Computed values

compound, symmetry, system, theory, remark, result, experiment
CsNaCd2Sb2, "P-3m1, trigonal", -, r2SCAN meta-GGA, doubtful: the gap is so narrow that the bands may be crossed or inverted, computed E_g 0.06 eV, -
SrMgGa4, "P6/mmm, hexagonal", -, DFT (PBEsol), -, bulk modulus B_0 47 GPa, -
platinum disulphide, "R-3m, rhombohedral", "-3.6% biaxial strain in the (0001) plane, other dimensions held", GFN1-xTB (tight binding), doubtful: it relaxed to a cell whose proportions differ from the given one's by over 8%, "E_strained − E_unstrained 23.89 meV atom⁻¹; average in-plane normal stress (+ tensile, − compressive) -6.426 GPa", -
K3Ta2BiO9, "P-3m1, trigonal", -, MACE-MPA-0 (machine-learned potential), -, lowest optical phonon frequency at Γ (imaginary shown as negative) 117.0 1/cm, -
Au2CuSbSe4, "I-42m, tetragonal", -, MACE-MPA-0 (machine-learned potential), -, atomic volume 26.5 Å3/atom, -
RbCuSe, "P6_3/mmc, hexagonal", -, r2SCAN meta-GGA, -, E_form -0.79 eV/atom, -
MgSc2CAs, P4/mmm, -, optB86b-vdW, -, electronic density of states near the Fermi level (within about 0.2 eV) 0.396 states/eV per atom, -
Si2CN4, Aea2, +1% biaxial strain in the (001) plane, r2SCAN meta-GGA, -, static dielectric constant 6.3, -
BN, Fmm2, +1.5% shear strain between [100] and [010], HISS, -, computed E_g 5.29 eV, "unstrained BN (hexagonal layered, P63/mmc): band gap 6.08 eV (two-photon excitation spectroscopy)"
Sr2CaAl, P4mm, -, r2SCAN meta-GGA, -, "basal-plane resistivity due to electron-phonon scattering at 300 K 38.41 μΩ-cm; ρ_c (phonon-limited, 300 K) 26.46 μΩ-cm; e-ph coupling constant 0.334; electron mean free path λ (300 K) 6.360 nm", -
Hf2TaSe3Te3, "P3m1, trigonal", "-4.5% biaxial strain in the (0001) plane, other dimensions held", HSE06+D3(BJ), doubtful, electronic density of states near the Fermi level (within about 0.2 eV) 0.365 states/eV per atom, -
BaPtIrGe2, "I-4m2, tetragonal", -, r2SCAN meta-GGA, -, computed E_g 0.00 eV, -
Ti2FeSn3, "Cmmm, orthorhombic", -, DFT (PBEsol), not the ground state, lowest optical phonon frequency at Γ (imaginary shown as negative) 63.92 1/cm, -
CsTlI2, "R3m, rhombohedral", -, DFT (PBEsol), -, atomic volume 47.5 Å3/atom, -
RbNa2CuS2, "I4/mmm, tetragonal", -, v2-sregTM, doubtful, directional harmonic mean hole mass ⟨1/m_h*⟩⁻¹ 1.657 m_e, -
HfTi2C2, "Immm, orthorhombic", -, DFT (PBEsol), -, atomic volume 12.9 Å3/atom, -
Sr2Ca4Te3Se3, "C2/m, monoclinic", -, r2SCAN meta-GGA, -, avg. distance from Te to its 6 NNs 3.193 Å; avg. distance from Se to its 6 NNs 3.092 Å, -
Zr3Mo, "Immm, orthorhombic", -, HSE06 hybrid DFT, -, E_form 0.02 eV/atom, -
SiC, Pnnm, -, DFT-LDA, -, atomic volume 10.6 Å3/atom, SiC (R3m): volume 10.36 Å³/atom (diffraction)
RbNaMgO2, C2/c, at 20 GPa, r2SCAN meta-GGA, -, a-axis lattice constant 6.173 Å; unit cell dimension b 9.464 Å; lattice constant c 5.147 Å; mass density 4.285 g cm⁻³; avg. NN distance r_NN 2.092 Å; smallest first-neighbour distance of magnesium 1.877 Å, -
CaAg2SiSTe3, "Cm, monoclinic", -, r²SCAN+D3(BJ)-ATM, without LO-TO splitting, highest optical phonon frequency at Γ 487 1/cm, -
NaAsS2, "Pm, monoclinic", -, PET-OMat-S (machine-learned potential), -, atomic volume 23.5 Å3/atom, NaAsS2 (P21/c): volume 23.13 Å³/atom (diffraction)
Zr4RuCu, "Cmmm, orthorhombic", +0.5% biaxial strain in the (100) plane, r2SCAN meta-GGA, -, atomic volume 19.3 Å3/atom, -
ScNi2Ge2, "I4/mmm, tetragonal", -, r2SCAN meta-GGA, -, computed E_g 0.00 eV, -